evGW0@PBEsol run on SrPdF6 [Fm-3m], on the lattice of CaPdF6 finished: calculated lowest direct band-gap energy E_dir = 7.148 eV
optB88-vdW run on Cs2NaTaSe4 [I-42m] finished: ΔH_f = -1.2 eV per atom
r2SCAN meta-GGA run on Al2CuPt3 [P3m1], +3.6% equibiaxial strain in (0001) finished: density of states N(E) averaged over approximately E_F ± 0.2 eV = 0.475 states/eV per atom, strain energy = 28.49 meV/atom, average in-plane stress (tensile positive) = 7.698 GPa
DFT (PBEsol) run on Cu2S3 [Fdd2] (remark: without LO-TO splitting) finished: ω_max(Γ) = 340 cm-1
r2SCAN meta-GGA run on Cu4Si2Ti3 [P-62m] (remark: doubtful) finished: resistivity ρ at 300 K = 74 micro-ohm cm
DFT (PBEsol) run on BFe [Cmcm], +2.4% equibiaxial strain in (001) finished: volume = 8 Å³ per atom [observed: unstrained BFe (Pnma): volume = 8.23 Å³/atom (300 K, diffraction)]
r2SCAN meta-GGA run on InSr4Zn [P4/mmm], +1.2% [001] uniaxial strain (remark: without LO-TO splitting) finished: ω_max(Γ) = 109 cm-1
PET-OMAD-S (machine-learned potential) run on AgPd2Zn [Fm-3m], pressure: 12 GPa finished: lowest zone-center optical phonon frequency (negative if imaginary) = 172.4 cm-1
DFT (PBEsol) run on TiAl3-type Pd3V (remark: without LO-TO splitting) finished: ω_max(Γ) = 223 cm-1
PBEsol+D3(BJ) run on Al2In3NP4 [Imm2] (remark: doubtful: it includes the strain energy of another functional's geometry) finished: ΔH_f = -0.3 eV per atom
DFT (PBEsol) run on Mg3S3Se2Zn2 [R3m], -2.25% [1-100] uniaxial strain finished: total (electronic + ionic) dielectric constant = 8
optB88-vdW run on Al3NiRu2 [P4/mmm] finished: volume = 13 Å³ per atom
DFT (PBEsol) run on CHf2Si [P6_3/mmc] finished: density of states N(E) averaged over approximately E_F ± 0.2 eV = 0.312 states/eV per atom, VRH shear modulus G = 113.3 GPa, Hill-averaged Young's modulus = 279.1 GPa, elastic stiffness coefficient c11 = 300.6 GPa, elastic stiffness coefficient c12 = 87.99 GPa, elastic stiffness coefficient c13 = 118.9 GPa
SevenNet-l3i5+D3(BJ) (machine-learned potential) run on AuNaORb2 [P4/mmm] finished: lowest zone-center optical phonon frequency (negative if imaginary) = 32.49 cm-1
PBEsol on HSE06 bands + SOC run on Al2CS [I-42d] finished: μ_n (directional avg., T = 300 K) = 478.2 cm²/Vs, 300 K electron mobility parallel to the basal plane = 554.8 cm²/Vs, electron mobility parallel to c at 300 K = 325.1 cm²/Vs, directionally averaged hole mobility at 300 K = 53.46 cm²/Vs, in-plane (ab) hole mobility at 300 K = 57.39 cm²/Vs, μ_h (∥ c, 300 K) = 45.60 cm²/Vs
DFT (PBEsol) run on AlBP2 [P3m1], -2% [11-20] uniaxial strain finished: strain energy = 3.839 meV/atom, longitudinal stress in uniaxial tension (+) or compression (−) = -3.953 GPa